compound	space group	system	theory	remark	result	measured
TaNb2	Cmmm, no. 65	-	GGA-PBEsol	-	volume per atom 17.6 A^3/atom	-
3R beta-CuCNS	-	-2% biaxial strain in the (10-10) plane	WC	-	volume per atom 16.8 A^3/atom	unstrained CuCNS (Pbca): volume 16.53 Å³/atom (diffraction)
ordered Sr0.5Ca0.5MoO4	I-4, no. 82	-	HSE06	-	calculated band-gap energy 5.03 eV	-
MoCrW	P-4m2, no. 115	-	PET-OMat-S (machine-learned potential)	-	modulus of rigidity (Hill average) 65.30 GPa; E_VRH 179.6 GPa; stiffness matrix element C11 342.7 GPa; stiffness matrix element C12 178.1 GPa; stiffness matrix element C13 202.8 GPa; stiffness matrix element C33 304.0 GPa	-
CsAgCdTe2	I-4m2, no. 119	-	r²SCAN	-	volume per atom 34.4 A^3/atom	-
LaCoGe	P4/nmm, no. 129	-0.75% biaxial strain in the (001) plane	r²SCAN	doubtful: it relaxed to a cell whose proportions differ from the given one's by over 8%	DOS within ~0.2 eV of E_F 0.676 states/eV per atom; spin polarization P close to the Fermi level -26.54 %; largest local magnetic moment (spin contribution) 1.387 Bohr magnetons; orbital moment of the most magnetic element 0.061 Bohr magnetons; strain energy 1.167 meV/atom; mean in-plane stress (negative in compression) -0.683 GPa	-
Bi3SbSeTe5	R3m	+2% biaxial strain in the (0001) plane	PET-OMat-S+D3(BJ) (machine-learned potential)	-	volume per atom 32.9 A^3/atom	-
Ca3HfZrO7	I4mm, no. 107	-	WC	-	hole effective mass m_h* harmonically averaged over directions 1.332 m_e	-